Calculated properties

With LDA, we obtain for ZrSiC2 in R3m a V/N of 13 Å3/atom.
As measured, unstrained PdCu (Pm-3m) has a volume of 13.34 Å³/atom (diffraction). With TM, we obtain for B2 PdCu in Pm-3m (-0.5% biaxial strain in the (111) plane) a V/N of 13 Å3/atom.